Computed values

At the HSE06@PBE level, Bi2Te3 (space group R-3m) shows a calculated lowest direct band-gap energy E$_{dir}$ of 0.536 eV. When Bi2Te3 (R-3m) is measured, the smallest direct gap is 0.18 eV.
According to HSE06@PBE, cotunnite-type lead difluoride has a calculated lowest direct band-gap energy E$_{dir}$ of 5.784 eV. Experiment gives PbF2 (Fm-3m) a band gap of 5.84 eV (298 K, reflectance).
According to RPBE, sulvanite Cu$_{3}$VS$_{4}$ has a calculated lowest direct band-gap energy E$_{dir}$ of 1.418 eV.
At the PBE0@PBE level, YLuO3 (space group P3m1) (-1% biaxial strain in the (0001) plane) shows a calculated lowest direct band-gap energy E$_{dir}$ of 6.663 eV.
According to PBE+D3(BJ), In$_{2}$Ga$_{2}$SSe$_{3}$ (space group #156) (-1.5% biaxial strain in the (0001) plane) has a calculated lowest direct band-gap energy E$_{dir}$ of 0.727 eV.
At the rev-vdW-DF2 level, Ga4Al4NP7 (space group Cm) (+1.2% shear strain between [001] and [010]) shows a calculated lowest direct band-gap energy E$_{dir}$ of 0.242 eV.
According to PBE0@PBE, MgZnO2 (space group P4/mmm) (+1.5% biaxial strain in the (001) plane) has a calculated lowest direct band-gap energy E$_{dir}$ of 5.073 eV. Measurements on MgZnO2 (alloy, P63mc) find a band gap of 4.5 eV (film).
At the HSE06@PBE level, LiSbHf$_{2}$O$_{6}$ (space group #121) (at 2 GPa) shows a calculated lowest direct band-gap energy E$_{dir}$ of 2.743 eV.
According to GW (G₀W₀@PBE), cubic boron monoarsenide (+1.12% shear strain between [110] and [001]) has a calculated lowest direct band-gap energy E$_{dir}$ of 3.965 eV. Measurements on unstrained BAs (zinc blende, F-43m) find a smallest direct gap of 4.12 eV (300 K, spectroscopic ellipsometry).
According to PBE0@PBE, strontium aluminum zirconium oxide (SrAl$_{2}$ZrO$_{6}$) (space group #44) (at 1.5 GPa) has a calculated lowest direct band-gap energy E$_{dir}$ of 6.189 eV.
At the DFT-PBE level, gold copper bromide (AuCuBr$_{2}$) (space group #156) (remark: doubtful: the gap is so narrow that the bands may be crossed or inverted) shows a calculated lowest direct band-gap energy E$_{dir}$ of 0.022 eV.
According to DFT-PBEsol, Cd3SSe2 (space group Cm) has a calculated lowest direct band-gap energy E$_{dir}$ of 0.618 eV.
According to DFT-PBEsol, ordered CdS$_{0.5}$Te$_{0.5}$ (space group #156) (+1% biaxial strain in the (0001) plane) (remark: doubtful: the gap is so narrow that the bands may be crossed or inverted) has a calculated lowest direct band-gap energy E$_{dir}$ of 0.044 eV.
At the DFT-PBE level, NaHSeO4 (space group P21/c) (+1.2% uniaxial strain along [001]) shows a calculated lowest direct band-gap energy E$_{dir}$ of 3.577 eV.
At the GFN1-xTB (tight binding) level, HfSi$_{5}$N$_{8}$ (space group #82) (-1.6% uniaxial strain along [001]) shows a calculated lowest direct band-gap energy E$_{dir}$ of 2.119 eV.
According to GW (G₀W₀@PBE), B1 rubidium hydride has a calculated lowest direct band-gap energy E$_{dir}$ of 5.221 eV. When it is measured, the optical gap is 4.91 eV (at an unstated temperature, by optical transmission).
At the HSE06@PBE level, ordered CdS$_{0.5}$Se$_{0.5}$ (space group #24) (+1% biaxial strain in the (001) plane) shows a calculated lowest direct band-gap energy E$_{dir}$ of 1.515 eV.
According to DFT-PBEsol, tantalum niobium oxide (TaNbO$_{5}$) (space group #11) (+3.38% shear strain between [010] and [100]) has a calculated lowest direct band-gap energy E$_{dir}$ of 2.816 eV.
According to rVV10, PbGeMoO$_{6}$ (space group #149) has a calculated lowest direct band-gap energy E$_{dir}$ of 0.565 eV.
At the r2SCAN+D3(BJ) level, Ga4TeSeS2 (space group #156) shows a calculated lowest direct band-gap energy E$_{dir}$ of 0.852 eV.
According to AM05, lithium hydride (space group #225) (-1% biaxial strain in the (001) plane) has a calculated lowest direct band-gap energy E$_{dir}$ of 2.731 eV.
According to HSEsol, Ag$_{2}$In$_{2}$GeS$_{6}$ (space group #9) (+1.12% shear strain between [010] and [001]) has a calculated lowest direct band-gap energy E$_{dir}$ of 1.848 eV. As measured, unstrained Ag2In2GeS6 (Cc) has an optical gap of 2.0 eV (single crystal, 200 K).
At the DFT-HSE06 level, scandium gallium antimonide (ScGaSb$_{2}$) (space group #156) (on the lattice of AlGaSb2) shows a calculated lowest direct band-gap energy E$_{dir}$ of 1.451 eV.
According to LAK, HfGeSi$_{2}$O$_{8}$ (space group #119) has a calculated lowest direct band-gap energy E$_{dir}$ of 2.262 eV.
According to HSE06@PBE, CaZnNI (space group #160) has a calculated lowest direct band-gap energy E$_{dir}$ of 0.920 eV.
At the PBE+D3(BJ) level, beryllium dibromide (space group #72) (-3.6% uniaxial strain along [001], other dimensions held) shows a calculated lowest direct band-gap energy E$_{dir}$ of 5.441 eV.
According to GLLB-SC, AlBN$_{2}$ (space group #156) (+2% biaxial strain in the (0001) plane, other dimensions held) has a calculated lowest direct band-gap energy E$_{dir}$ of 6.753 eV.
According to DFT-HSE06, MgZnGe$_{2}$O$_{6}$ (space group #146) (on the lattice of MgZnSn2O6) has a calculated lowest direct band-gap energy E$_{dir}$ of 3.617 eV.
According to DFT-PBEsol, ordered Ga$_{0.5}$Sc$_{0.5}$N (space group #156) (on the lattice of GaAlN2) has a calculated lowest direct band-gap energy E$_{dir}$ of 3.078 eV.
According to DFT-PBEsol, barium titanium tin oxide (Ba$_{2}$TiSnO$_{6}$) (space group #38) (+0.8% uniaxial strain along [001]) has a calculated lowest direct band-gap energy E$_{dir}$ of 2.578 eV.
At the DFT-HSE06 level, Ca2ZrTiO6 (space group P4/mmm) shows a calculated lowest direct band-gap energy E$_{dir}$ of 3.994 eV.
At the GW (G₀W₀@PBE) level, ordered Hf$_{0.5}$Zr$_{0.5}$O$_{2}$ (space group #115) (+1.5% biaxial strain in the (001) plane) shows a calculated lowest direct band-gap energy E$_{dir}$ of 5.690 eV.